At the DFT-LDA level, HfZrSi2Se8 (Pmm2) (at 7.5 GPa) shows a density of states within about 0.4 eV of the Fermi energy of 0.284 states/eV per atom. According to GGA-PBEsol, HfZrTi2Ge4Si4 (C222) (+1.5% uniaxial strain along [010], other dimensions held) has a density of states within about 0.4 eV of the Fermi energy of 0.365 states/eV per atom, a total energy per atom referenced to zero strain of 3.467 meV/atom and an applied uniaxial stress (σ > 0 for tension) of 5.178 GPa. According to rev-vdW-DF2, S1 Sn6 (P-31c) ((0001) plane strained biaxially by +1%, remaining dimensions unchanged) has a density of states within about 0.4 eV of the Fermi energy of 0.527 states/eV per atom and an average in-plane stress (tensile positive) of 1.059 GPa. At the GGA-PBE level, Ni2MnIn (P42/mmc) shows a density of states within about 0.4 eV of the Fermi energy of 0.682 states/eV per atom, a near-E_F spin polarization of -29.19 % and a largest single-site spin moment (m_max) of 3.702 Bohr magnetons. Experimentally, Ni2MnIn (Fm-3m) has an ordered moment of 3.7 μB (for Mn, 15 K, XMCD).